Simulation summary

compound  space group  functional  bulk modulus B [GPa]  experiment
wurtzite InN  P63mc  PBE+D3  129  bulk modulus 139 GPa (wurtzite, X-ray)
rhombohedral Sb2Te3  R-3m  r²SCAN0, Reuss's bound, as under hydrostatic pressure  16  bulk modulus 44.8 GPa (single crystal)
rock-salt CaO  Fm-3m  AM05  111  bulk modulus 110 GPa (rocksalt (B1), approximate value)
cubic Laves phase LaAl2  Fd-3m, #227  RPBE  64  bulk modulus 69 GPa
rocksalt CsF  -  rev-vdW-DF2  26  bulk modulus 23.89 GPa (NaCl structure, 298 K, from single-crystal elastic constants)
cubic perovskite KMnF3  -  HSEsol  72  bulk modulus 64 GPa (cubic perovskite, 298 K, Murnaghan equation of state fit, X-ray diffraction under pressure)
CsCl-type CsBr  -  r²SCAN+rVV10, Reuss's bound at 300 K  15  bulk modulus 15.93 GPa (CsCl structure, 298 K, from single-crystal elastic constants)
α-AgGaO2  -  PET-OMat, Reuss's bound at 300 K, on a structure that the potential relaxed and DFT didn't  122  bulk modulus 172 GPa (delafossite, powder, high-pressure X-ray diffraction)
trigonal Mg3Bi2  -  revPBE+D3  44  bulk modulus 37 GPa (trigonal CaAl2Si2-type, 300 K, equation of state fit to powder XRD)
KF  Fm-3m  r²SCAN+D3  38  bulk modulus 31.8 GPa (cubic, single crystal, 295 K, derived from single-crystal elastic constants)
inverse spinel MgIn2S4  Imma, #74  B3LYP  67  -
tetragonal BaMoO4  -  PBE, under hydrostatic pressure  55  bulk modulus 56 GPa (scheelite, high-pressure synchrotron powder X-ray diffraction)
BaB6  Pm-3m, #221  PBE0  153  -
B1 SrO  -  RPBE  76  bulk modulus 89.28 GPa (298 K, isothermal)
chalcopyrite CdSnAs2  -  optB88-vdW  49  -
Na2Mg(CO3)2  R-3  RPBE  48  bulk modulus 71.1 GPa (single crystal, synchrotron single-crystal XRD in a diamond-anvil cell to 13.7 GPa)
spinel ZnGa2O4  Fd-3m, #227  rVV10  168  bulk modulus 233 GPa (spinel)
C16 Zr2Ni  I4/mcm  LDA  139  bulk modulus 119 GPa (CuAl2 type (C16), extrapolated to 0 K)
alpha-CsCl  Pm-3m, #221  B3LYP  14  bulk modulus 18.2 GPa (295 K, average of room-temperature measurements in Landolt-Börnstein)
B1 LiBr  -  r²SCANh  28  bulk modulus 23.8 GPa
zhangpeishanite (BaClF)  -  BEEF-vdW  36  bulk modulus 45 GPa (powder, high-pressure X-ray diffraction)
NaCl-type SnTe  -  optB86b-vdW  44  bulk modulus 45.7 GPa (cubic, single crystal, 80 K, from single-crystal elastic constants)
mullite-type BiMn2O5  -  LDA, Reuss's bound, as under hydrostatic pressure  171  bulk modulus 138 GPa (synchrotron powder XRD in diamond anvil cell)
β-HfB2O5  -  r²SCAN+rVV10  245  bulk modulus 223 GPa (single crystal, synchrotron single-crystal X-ray diffraction in a diamond anvil cell)